{"formula": "CuAu-type GaInAs2", "case": "ε_biax = +1.5% in the (001) plane", "xc": "PBE", "unit-cell edge length a [angstrom]": 4.277, "cell parameter along the c axis [angstrom]": 5.910, "density [g cm⁻³]": 5.135, "mean distance to the closest neighbouring atom [angstrom]": 2.569, "shortest Ga–neighbor distance in the first coordination shell [angstrom]": 2.537, "maximum first-shell bond length around gallium [angstrom]": 2.537}
{"formula": "Ni8Nb2TaTi", "sg": "R3m", "xc": "PET-OMat-S (machine-learned potential)", "E_f [eV per atom]": -0.2}
{"formula": "Ge3Si3N8", "sg": "R3", "case": "ε_biax = -1% in the (0001) plane", "xc": "PBE", "volume [A^3/atom]": 11}
{"formula": "SnO", "sg": "Pmn2_1", "case": "ε = +2% along [001], all other strain components zero", "xc": "revPBE+D3(BJ)", "remark": "doubtful: it relaxed to a cell whose proportions differ from the given one's by over 8%", "calculated E_g^dir [eV]": 1.706, "experimental value": "unstrained SnO (P4/nmm): smallest direct gap = 2.5 eV"}
{"formula": "YbHfWO6", "sg": "P4mm", "xc": "PBE", "density of electronic states g(E) within roughly 0.2 eV on either side of the Fermi level [states/eV per atom]": 0.629}
{"formula": "LuLaK2Te4", "sg": "C2/m", "xc": "PBEsol", "mean Lu-site bond distance (CN = 6) [angstrom]": 3.038}
{"formula": "BiPb", "sg": "C2/m", "case": "ε_[100] = +1%, uniaxial", "xc": "PBE", "volume [A^3/atom]": 35}
{"formula": "VTiCN", "sg": "R3m", "case": "-0.5% uniaxial strain along [0001]", "xc": "GFN1-xTB (tight binding)", "volume [A^3/atom]": 9}
{"formula": "Co9MoTa2", "sg": "R-3m", "xc": "EAM (force field)", "bulk elastic modulus [GPa]": 199}
{"formula": "VNb2N3", "sg": "P-3m1", "case": "pressurized to 6 GPa", "xc": "LDA", "density of electronic states g(E) within roughly 0.2 eV on either side of the Fermi level [states/eV per atom]": 0.585}
{"formula": "Al4CuRu", "sg": "P4/mmm", "case": "ε_biax = -0.75% in the (110) plane", "xc": "PBE", "volume [A^3/atom]": 17}
{"formula": "ZrPdNi2Si4", "sg": "Pm", "case": "+4.5% biaxial strain in the (001) plane", "xc": "PBEsol", "calculated E_gap [eV]": 0.0}
{"formula": "TiO2", "sg": "Fd-3m", "case": "ε_biax = +0.75% in the (001) plane", "xc": "GFN1-xTB (tight binding)", "volume [A^3/atom]": 21, "experimental value": "unstrained TiO2 (P42/mnm): volume = 10.41 Å³/atom (diffraction)"}
{"formula": "NbLi2O2", "sg": "C2/m", "xc": "PBEsol", "volume [A^3/atom]": 9}
{"formula": "GaAlAsBi", "sg": "R3m", "case": "ε_biax = +0.5% in the (11-20) plane", "xc": "PET-OMAD-S (machine-learned potential)", "volume [A^3/atom]": 27}
{"formula": "monoclinic HfO2", "sg": "P2_1/c", "case": "ε_[010] = -2%, uniaxial", "xc": "HSE06@PBE", "calculated E_g^dir [eV]": 5.970, "experimental value": "unstrained HfO2 (monoclinic, P21/c): smallest direct gap = 5.61 eV (powder, 300 K, diffuse reflectance)"}